{"formula": "tetragonal Ba2Mn2CuGaP4", "sg": "P-4m2, no. 115", "xc": "DFT-r2SCAN", "net magnetic moment μ [μB per atom]": 0.00}
{"formula": "orthorhombic VClF2", "sg": "Pnma, no. 62", "xc": "DFT-r2SCAN", "net magnetic moment μ [μB per atom]": 0.00}
{"formula": "Cs2RbYF6", "sg": "P-1", "xc": "DFT-r2SCAN", "net magnetic moment μ [μB per atom]": 0.00}
{"formula": "orthorhombic niobium ruthenium arsenide NbRuAs", "sg": "Pnma, no. 62", "xc": "DFT-PBE", "net magnetic moment μ [μB per atom]": 0.00}
{"formula": "InOCl", "sg": "Pmmn", "xc": "DFT-r2SCAN", "net magnetic moment μ [μB per atom]": 0.00}
{"formula": "orthorhombic manganese chromium oxide MnCrO4", "sg": "Cmmm, no. 65", "xc": "r²SCAN+rVV10", "net magnetic moment μ [μB per atom]": 0.00, "lab value": "Mn0.5Cr0.5O2 (alloy, orthorhombically distorted rutile, CaCl2 type, Pnnm): saturation moment per atom = 0.107 μB"}
{"formula": "rhombohedral nickel palladium fluoride NiPdF6", "sg": "R-3, no. 148", "xc": "DFT-PBE", "net magnetic moment μ [μB per atom]": 0.25, "lab value": "saturation moment per atom = 0.177 μB (LiSbF6 type, 4.2 K, magnetization vs 1/H)"}
{"formula": "LaOs2P2", "sg": "I4/mmm", "xc": "DFT-r2SCAN", "net magnetic moment μ [μB per atom]": 0.00}
{"formula": "hexagonal tungsten oxide WO3", "sg": "P6, no. 168", "xc": "DFT-r2SCAN", "net magnetic moment μ [μB per atom]": 0.00}
{"formula": "cubic Cs2CuCo(CN)6", "sg": "Fm-3m, no. 225", "xc": "r²SCAN+rVV10", "net magnetic moment μ [μB per atom]": 0.00}
{"formula": "chalcopyrite AgInSe2", "sg": "I-42d", "xc": "HSE06+D3", "net magnetic moment μ [μB per atom]": 0.00}
{"formula": "KSr3SnCl3", "sg": "Pm-3m", "xc": "HSEsol", "net magnetic moment μ [μB per atom]": 0.00}
{"formula": "orthorhombic rubidium copper cobalt fluoride Rb2CuCoF6", "sg": "Cmmm, no. 65", "xc": "r²SCAN+U", "net magnetic moment μ [μB per atom]": 0.00}
{"formula": "YScAl4", "sg": "F-43m", "xc": "DFT-PBEsol", "net magnetic moment μ [μB per atom]": 0.00}
{"formula": "Ni3Se2", "sg": "Ia-3d", "xc": "DFT-r2SCAN", "net magnetic moment μ [μB per atom]": 0.00}
{"formula": "tetragonal lithium vanadium fluoride Li2VF6", "sg": "P4_2/mnm, no. 136", "xc": "r²SCAN+U", "remark": "the magnetic order is undecided", "net magnetic moment μ [μB per atom]": 0.11}
{"formula": "KCl", "sg": "F-43m", "xc": "DFT-PBE", "net magnetic moment μ [μB per atom]": 0.00}
{"formula": "YC7I2", "sg": "C2/m", "xc": "r²SCAN+rVV10", "net magnetic moment μ [μB per atom]": 0.00}
{"formula": "monoclinic hafnium titanium sulfide Hf2Ti3S2", "sg": "C2/m, no. 12", "xc": "DFT-r2SCAN", "remark": "the magnetic order is undecided", "net magnetic moment μ [μB per atom]": 0.11}
{"formula": "rhombohedral lithium calcium molybdenum nitride Li2CaMo2N4", "sg": "R-3m, no. 166", "xc": "DFT-r2SCAN", "net magnetic moment μ [μB per atom]": 0.00}
{"formula": "trigonal Lu4O5S", "sg": "P-3m1, no. 164", "xc": "DFT-PBE", "net magnetic moment μ [μB per atom]": 0.00}
{"formula": "tetragonal RbBrCl", "sg": "I4/mmm, no. 139", "xc": "r²SCAN+rVV10", "net magnetic moment μ [μB per atom]": 0.00}
{"formula": "monoclinic lithium chromium fluoride Li3CrF6", "sg": "P2_1/c, no. 14", "xc": "r²SCAN+rVV10", "remark": "the magnetic order is undecided", "net magnetic moment μ [μB per atom]": 0.30}
{"formula": "BaICl", "sg": "P4/nmm", "xc": "r²SCAN+rVV10", "net magnetic moment μ [μB per atom]": 0.00}
{"formula": "cubic Cs2PdHg intermetallic", "sg": "Fm-3m, no. 225", "xc": "DFT-r2SCAN", "net magnetic moment μ [μB per atom]": 0.00}
{"formula": "tetragonal iron titanium oxide FeTiO4", "sg": "I4_1md, no. 109", "xc": "r²SCAN+U", "net magnetic moment μ [μB per atom]": 0.67}
{"formula": "orthorhombic sodium cadmium antimonide NaCdSb", "sg": "Pnma, no. 62", "xc": "r²SCAN+rVV10", "net magnetic moment μ [μB per atom]": 0.00}
{"formula": "trigonal magnesium manganese vanadium selenide MgMnVSe3", "sg": "P3m1, no. 156", "xc": "r²SCAN+rVV10", "net magnetic moment μ [μB per atom]": 0.00}
{"formula": "MnCo3", "sg": "Pm-3m", "xc": "DFT-r2SCAN", "net magnetic moment μ [μB per atom]": 2.25, "lab value": "Co0.75Mn0.25 (alloy, Fm-3m): saturation moment per atom = 0.5 μB (magnetisation)"}
{"formula": "tetragonal MgTaNb intermetallic", "sg": "P4/nmm, no. 129", "xc": "DFT-r2SCAN", "net magnetic moment μ [μB per atom]": 0.00}
{"formula": "monoclinic K2Mn2TeO6", "sg": "C2/m, no. 12", "xc": "r²SCAN+U", "net magnetic moment μ [μB per atom]": 0.00}
{"formula": "orthorhombic SnICl", "sg": "Pnma, no. 62", "xc": "optB86b-vdW", "net magnetic moment μ [μB per atom]": 0.00}